DFT results

Q: What does SevenNet-l3i5 (machine-learned potential) give for Al2PbZrO6 (R3) (R3 order with 23% unlike pairs)?
A: The formation energy is -2.52 eV per atom.

Task: estimate the DFT-r2SCAN result for PdAu₃Ga₆ (P3m1) (at 16 gigapascals).
Answer: lattice constant a 3.842 Å, lattice constant c 12.75 Å, density 11.37 g/cm³, mean distance to the nearest neighbour 2.500 Å, shortest distance from Pd to its first shell of neighbours 2.446 Å and longest distance from Pd to its first shell of neighbours 2.653 Å

Task: estimate the DFT-r2SCAN result for strontium hexafluorogermanate (SrGeF₆) (R3̄m).
Answer: mean electron effective mass 0.60 electron masses

Task: estimate the DFT-r2SCAN result for Cu2ZnSiS4 (Pc) (-4.5% biaxial strain in the (001) plane).
Answer: volume 17.1 Å³ per atom
Experimentally, unstrained Cu2ZnSiS4 (Pmn21) has a volume of 18.26 Å³/atom (296 K, diffraction).

Task: estimate the DFT (LDA) result for Au₈Li (I4/mmm).
Answer: lowest optical phonon at the zone centre (negative if imaginary) 62.80 cm⁻¹

Task: estimate the SCAN+rVV10 result for Fe₃Au₂ (P4/mmm).
Answer: density of states within about 0.2 eV of the Fermi level 0.681 states/eV per atom, spin polarisation near the Fermi level -57.81 % and largest spin moment on one atom 3.165 μB

Q: What does SevenNet-l3i5 (machine-learned potential) give for Sc6Zn6In2Sn (C2/m)?
A: The bulk modulus is 74 GPa.

Q: What does PET-MAD-S 1.6 (machine-learned potential) give for Zr3NbAl2N2 (P3m1)?
A: The bulk modulus is 149 GPa.

Task: estimate the PET-MAD-S 1.6+D3(BJ) (machine-learned potential) result for KAsHf2O6 (Amm2).
Answer: volume 13.8 Å³ per atom

Task: estimate the DFT-r2SCAN result for V2W2Mo3 (C2/m) (-1.5% biaxial strain in the (001) plane).
Answer: longest distance from W to its first shell of neighbours 2.746 Å and strain normal to the (001) plane 1.347 %

Q: What does WC give for UCoGa₅ (P4/mmm)?
A: The density of states within about 0.2 eV of the Fermi level is 0.659 states/eV per atom.

Task: estimate the WC result for eta-AuSn₄ (Ccce) (uniaxial strain ε = +2% along [010]).
Answer: density of states within about 0.2 eV of the Fermi level 0.454 states/eV per atom

Task: estimate the DFT-r2SCAN result for Zr2Sn (P63/mmc).
Answer: volume 22.1 Å³ per atom

Q: What does DFT-PBEsol give for PbZrO3 (Amm2)?
A: The mean electron effective mass is 0.34 electron masses.

Task: estimate the DFT-PBEsol result for Rb₂CuPo₂ (Ibam) (+1.5% biaxial strain parallel to (001)).
Answer: volume 39.6 Å³ per atom

Task: estimate the DFT-PBEsol result for Rh₂Cu (P2/m).
Answer: mean distance from the Rh site to its 12 nearest neighbours 2.638 Å

Task: estimate the rev-vdW-DF2 result for SnPt₂MoSe₈ (P2/m).
Answer: formation energy -0.31 eV per atom

Task: estimate the SevenNet-l3i5 (machine-learned potential) result for Sc₃Ni₂Ag₃ (P6̄2m).
Answer: bulk modulus 99 GPa

Q: What does HISS give for C₇F₅N (Pc)?
A: The calculated smallest direct gap is 5.310 eV.

Task: estimate the DFT-HSE06 result for Ca4FeNi2C5 (C2/m) (+1.5% biaxial strain in the (001) plane) (remark: not the ground state).
Answer: density of states within about 0.4 eV of the Fermi level 0.148 states/eV per atom, spin polarisation near the Fermi level -8.15 % and largest spin moment on one atom 2.790 μB

Q: What does DFT-HSE06 give for TiBi₂AlO₆ (R3)?
A: The volume is 11.8 Å³ per atom.

Task: estimate the DFT-PBEsol result for Cd₆S₂SeTe₃ (Cm) (-1% biaxial strain parallel to (001)).
Answer: energy relative to the unstrained cell 1.091 meV/atom and mean in-plane stress, positive in tension -0.571 GPa

Task: estimate the rev-vdW-DF2 result for GaBNP (C2/m).
Answer: shear modulus (Hill average) 44.41 GPa, Young's modulus (Hill average) 110.5 GPa and Poisson's ratio (Hill average) 0.244

Q: What does OFR2 give for B2 MnPd (Pm3̄m) (+1.2% biaxial strain parallel to (001)) (remark: not the ground state; doubtful)?
A: The energy relative to the unstrained cell is -7.140 meV/atom.